DFT results

Task: estimate the PBEsol result for orthorhombic As$_2$Si$_4$Ta$_3$ in #21.
Answer: theoretical bandgap energy 0.00 eV

Q: What does HSE06@PBE give for scheelite zirconium germanate?
A: The theoretical bandgap energy is 5.97 eV.

Q: What does WC give for YTaO4 in P-4m2?
A: The theoretical bandgap energy is 2.38 eV.
Measurements on YTaO4 (phase not stated) find an optical gap of 5.1 eV (undoped, absorption and luminescence spectra).

Task: estimate the r²SCANh result for trigonal GaInO$_6$Sc$_2$ in #164 (+1.5% uniaxial strain along [0001]).
Answer: theoretical bandgap energy 3.34 eV

Q: What does r2SCAN give for hexagonal Hf$_2$P in #189 (+3% biaxial strain in the (0001) plane)?
A: The theoretical bandgap energy is 0.00 eV.

Task: estimate the PBEsol result for trigonal Au$_4$Co$_5$Sn$_3$ in #156.
Answer: theoretical bandgap energy 0.00 eV

Q: What does HSE06 give for rhombohedral AsBrNaY in #160 (+2% biaxial strain in the (0001) plane)?
A: The theoretical bandgap energy is 2.87 eV.

Task: estimate the PBEsol result for SrCd2As2 in P-3m1 (+1.2% biaxial strain in the (0001) plane).
Answer: theoretical bandgap energy 0.15 eV

Q: What does GW (G0W0@PBE) give for thortveitite-type indium disilicate?
A: The theoretical bandgap energy is 5.00 eV.

Q: What does HSEsol give for orthorhombic Cu$_2$LiNaSe$_2$ in #71?
A: The theoretical bandgap energy is 1.85 eV.

Q: What does HSE06@PBE give for monoclinic Ge$_3$N$_8$Si$_3$ in #6 (+1.5% biaxial strain in the (001) plane, other dimensions held)?
A: The theoretical bandgap energy is 4.52 eV.

Task: estimate the WC result for an ultrathin sheet of Cd$_2$ClP (+2.4% uniaxial strain in its plane, at right angles to a shortest lattice vector, other dimensions held) (remark: doubtful: the gap is so narrow that the bands may be crossed or inverted).
Answer: theoretical bandgap energy 0.03 eV

Task: estimate the LAK result for monoclinic GeSi in #8.
Answer: theoretical bandgap energy 1.05 eV
As measured, Si0.5Ge0.5 (alloy, amorphous) has an optical gap of 1.43 eV (film, hydrogenated a-Si,Ge:H, about 50 at.% Ge, magnetron sputtered, Tauc plot).

Task: estimate the PBE0 result for orthorhombic CdO$_4$Sn$_2$Zn in #25.
Answer: theoretical bandgap energy 2.51 eV

Task: estimate the HSE06 result for orthorhombic TiSiO$_4$ (titanium orthosilicate) in #65.
Answer: theoretical bandgap energy 2.46 eV

Task: estimate the PBE result for monoclinic Ta$_2$O$_5$ (tantalum pentoxide) in #12 (-1.5% biaxial strain in the (001) plane).
Answer: theoretical bandgap energy 2.13 eV
In the lab, unstrained Ta2O5 (phase not stated) shows a band gap of 3.9 eV.

Q: What does PBEsol give for rhombohedral MgGeN$_2$ (magnesium germanium nitride) in #160 (at 15 GPa)?
A: The theoretical bandgap energy is 0.60 eV.
Experimentally, MgGeN2 (Pna21) has a band gap of 4.28 eV (film, optical transmittance).

Q: What does B3LYP give for trigonal CdS$_2$Zn in #156?
A: The theoretical bandgap energy is 2.74 eV.

Task: estimate the HSE06@PBE result for orthorhombic SiO$_2$ (silica) in #46.
Answer: theoretical bandgap energy 7.44 eV
As measured, SiO2 (P3221) has an optical gap of 9.65 eV (low-loss EELS onset).

Q: What does WC give for cubic AgCuInPd in #216?
A: The theoretical bandgap energy is 0.00 eV.

Q: What does HSE06@PBE give for γ-indium monoselenide in #160 (-2% uniaxial strain along [0001]) (remark: doubtful: a single step from semilocal orbitals may not be sound here)?
A: The theoretical bandgap energy is 0.64 eV.
Experimentally, unstrained InSe (γ, R3m) has a band gap of 1.25 eV (single crystal, 298 K, PL peak energy, exfoliated multilayer flake about 20 nm thick, photoluminescence).

Task: estimate the AM05 result for InAl2As3 in P3m1 (-2% biaxial strain in the (0001) plane).
Answer: theoretical bandgap energy 0.78 eV

Task: estimate the PBE+D3(BJ) result for β-lutetium borate (+2% biaxial strain in the (0001) plane).
Answer: theoretical bandgap energy 5.20 eV

Q: What does HSE06@PBE give for β-silicon nitride (+1.5% biaxial strain in the (0001) plane)?
A: The theoretical bandgap energy is 5.82 eV.
Measurements on unstrained Si3N4 (amorphous) find a band gap of 5.0 eV (stoichiometric).

Task: estimate the HSE06@PBE result for monoclinic Ga$_2$Te$_3$ (gallium(III) telluride) in #9 (remark: doubtful).
Answer: theoretical bandgap energy 1.35 eV
In the lab, Ga2Te3 (defect zincblende, F-43m) shows a band gap of 1.35 eV.

Task: estimate the LDA result for tetragonal MgSe$_2$Zn in #115.
Answer: theoretical bandgap energy 1.76 eV

Q: What does GW (G0W0@PBE) give for anatase hafnium oxide in #141?
A: The theoretical bandgap energy is 6.35 eV.
As measured, HfO2 (phase not stated) has a band gap of 5.8 eV (approximate).

Q: What does PW91 give for orthorhombic KLiO$_6$Ta$_2$ in #65?
A: The theoretical bandgap energy is 2.20 eV.

Task: estimate the HSE06@PBE result for InGa2P3 in R3 (at 4.5 GPa).
Answer: theoretical bandgap energy 1.82 eV

Task: estimate the r²SCAN+rVV10 result for hexagonal MoTe$_8$W$_3$ in #187 (-3% biaxial strain in the (0001) plane).
Answer: theoretical bandgap energy 0.71 eV

Q: What does PBE give for rhombohedral C$_2$TaW in #166 (+1.6% uniaxial strain along [1-100])?
A: The theoretical bandgap energy is 0.00 eV.

Task: estimate the TPSS result for tetragonal AlCuPt$_2$ in #123 (+3% uniaxial strain along [110]).
Answer: theoretical bandgap energy 0.00 eV